Calculated properties

## AlGaSb2 [P-4m2]
DFT-r2SCAN results
alloy formation enthalpy from the F-43m parent compounds GaSb and AlSb: 4.091 meV atom⁻¹

## BiSb3Se2Te4 [R3m], tin-on-antimony substitution (site 3 of 3), with 16.7% tin
r²SCAN+D3(BJ) results
calculated gap between the highest occupied and lowest unoccupied levels: 0.000 eV

## Mg3Te4Zn [P-43m], iodine-on-tellurium substitution, sublattice concentration 1/16
SCAN results
remark: doubtful
total spin magnetic moment of the cell: 0.250 Bohr magnetons
highest spin moment of any atom: 0.048 Bohr magnetons

## Ti2TaAl3 [Pmmm]
optB86b-vdW results
N(E) within ~0.2 eV of E_F: 0.640 states/eV per atom

## As2Te3 [C2/m], freestanding sheet, 4 ML
DFT (LDA) results
electron affinity: 4.55 eV

## AlAs3GaIn [Imm2]
DFT-PBE results
m_e*: 0.04 m0

## B20 NiSi [P2_13], (001) facet, 6.7-Å-thick slab
DFT-r2SCAN results
vacuum work function: 4.68 eV
lab value: NiSi (Pnma): work function 4.82 eV

## CrN2Nb2W [P4mm]
DFT-PBE results
lattice constant a: 3.065 angstrom
c-axis length: 7.606 angstrom
mass density: 10.45 g/cc
mean nearest-neighbour distance: 2.119 angstrom
minimum distance between any two atoms: 2.014 angstrom

## CHf2N2Ti [P3m1], zirconium-on-hafnium substitution (site 3 of 4), with 8.33% zirconium
DFT-PBE results
lattice constant a: 3.180 angstrom
c-axis length: 15.49 angstrom
average distance from the impurity site to the 6 nearest atoms: 2.298 angstrom
lattice volume change on a per-atom basis: 0.221 %

## Se8Sn3Zr [P-3m1]
PET-OMat-S+D3(BJ) (machine-learned potential) results
elastic constant C44: 9.20 GPa
Poisson's ratio (Hill): 0.298

## CGe5Si6 [Cm], gallium-on-silicon substitution (site 3 of 6), sublattice concentration 1/18
DFT-PBE results
remark: doubtful: it includes the strain energy of another functional's geometry
ΔE_sub: 0.16 eV

## CGeO2Pt2 [Pc], (010) facet, 10.8-Å-thick slab
DFT-PBEsol results
mean nearest-neighbour distance: 1.657 angstrom
film thickness measured between the outermost atomic centers: 13.22 angstrom
minimum distance between any two atoms: 1.193 angstrom

## Al2As6Ga3Sc [P31m], titanium-on-aluminum substitution, sublattice concentration 1/6
DFT-r2SCAN results
remark: doubtful
total spin magnetic moment of the cell: 1 Bohr magnetons

## NiPt [R-3m], (10-10) facet, 3.9-Å-thick slab
DFT-PBEsol results
surface energy γ: 2.27 J/m²

## S3Sb2 [R-3m], neutral sulfur vacancy (6-fold site), cell size N_atoms = 35
PBE+D3(BJ) results
mean radial displacement of the defect's first coordination shell (positive outward): -0.240 angstrom
maximum displacement of a host atom from its unrelaxed position: 0.316 angstrom

## BaNb2O6Sr [P4/mmm]
DFT-PBEsol results
N(E) within ~0.4 eV of E_F: 0.241 states/eV per atom

## alpha-cristobalite GeO2 [P41212]
DFT-PBE results
average volume per atom: 15.8 Å³/atom
lab value: GeO2 (P42/mnm): volume 9.22 Å³/atom (diffraction)

## Mo4S2Se3Te3 [P3m1], neutral S vacancy (site 2 of 2), 36-atom cell
DFT-HSE06 results
calculated gap between the highest occupied and lowest unoccupied levels: 0.000 eV

## Ruddlesden–Popper Ir2O7Sr3 [Ccce], neutral iridium vacancy, 48-atom supercell, referenced to the pure elements
r²SCAN+rVV10 results
remark: doubtful: it includes the strain energy of another functional's geometry
E_form: 2.00 eV

## tetragonal O3SrTi [I4/mcm], (100) facet, 8.2-Å-thick slab
DFT (LDA) results
mean nearest-neighbour distance: 1.974 angstrom
film thickness measured between the outermost atomic centers: 7.406 angstrom
minimum distance between any two atoms: 1.745 angstrom

## Ag2S [Cmcm]
HSE06@PBE results
calculated largest eigenvalue gap in the neighborhood of the Fermi level: 2.144 eV
calculated gap between the highest occupied and lowest unoccupied levels: 2.144 eV
lab value: Ag2S (P21/c): band gap 1.0 eV (300 K)

## CrRe2 [P-3m1], (0001) facet, 13.1-Å-thick slab
PW91 results
remark: doubtful: it includes the strain energy of another functional's geometry
surface energy γ: 2.18 J/m²

## AgCl2Li [Pmmn]
DFT-PBE results
formation energy per atom: -1.17 eV per atom

## CuAu-ordered GaInP2 [P-4m2], neutral phosphorus vacancy, cell size N_atoms = 32
r²SCAN+rVV10 results
remark: doubtful
calculated largest eigenvalue gap in the neighborhood of the Fermi level: 0.802 eV
lab value: undoped Ga0.5In0.5P (alloy, F-43m): band gap 1.9 eV (298 K, direct, random alloy (disordered Ga/In))